## Zn2Mg3Cu [Amm2]
PBEsol results
remark: without LO-TO splitting
highest Γ-point phonon frequency: 300 cm⁻¹

## Mo3S5Se [P3m1]
rVV10 results
lowest q = 0 optical phonon frequency ν_opt (minus sign if imaginary): 24.67 cm⁻¹

## Ta2NaRbO6 [Fm-3m]
MGGAC results
calculated band gap Eg: 2.78 eV

## GaInCo4Y4 [C2/m]
LDA results
total magnetic moment per atom: 0.03 μ_B/atom

## Ga3In2As4Sb [R3m], +2% biaxial strain in the (0001) plane
r²SCAN results
remark: without LO-TO splitting
highest Γ-point phonon frequency: 251 cm⁻¹

## copper(II) metasilicate (CuSiO3) [Pmma], +3% uniaxial strain along [010], other dimensions held
rVV10 results
remark: not the ground state
total magnetic moment per atom: 0.20 μ_B/atom

## AlB2-type niobium diboride
PBEsol results
bulk resistivity × MFP, c direction: 5.827 10⁻¹⁶ Ω m²

## ZnHg2Mg3Se6 [P3m1]
r²SCAN results
remark: without LO-TO splitting
highest Γ-point phonon frequency: 323 cm⁻¹

## NbYGe [P4/nmm]
PET-OMat-S (machine-learned potential) results
formation energy per atom: -0.66 eV per atom

## AlGa4Sb3As2 [Imm2]
PBEsol results
atomic volume: 26.2 Å^3/atom

## MgSrGe [Pnma]
r²SCAN results
D_calc: 3.967 g/cm³
avg. NN distance rNN: 2.953 angstrom
unit-cell edge length a: 7.840 angstrom
length of lattice vector b: 4.613 angstrom
lattice parameter c: 8.543 angstrom
mean bond length at the Ge site for 9-fold coordination: 3.114 angstrom
experiment: a = 7.8, b = 4.56, c = 8.55 Å (on the paper's own axes)

## Y3MgO [Pmmm]
PBEsol results
formation energy per atom: -1.21 eV per atom

## Sc2CH2 [P-3m1]
HSE06 results
lowest q = 0 optical phonon frequency ν_opt (minus sign if imaginary): 218.0 cm⁻¹

## Al3PtNb2 [Cmmm], +1% biaxial strain in the (001) plane
HSE06 results
remark: without LO-TO splitting
highest Γ-point phonon frequency: 344 cm⁻¹

## Pb3Mg2S3Se2 [R-3m], +2% biaxial strain in the (10-10) plane, other dimensions held
HSE06 results
calculated band gap Eg: 1.07 eV

## RuNiPd8V2 [C2/m], +2.4% uniaxial strain along [010], other dimensions held
HISS results
calculated band gap Eg: 0.00 eV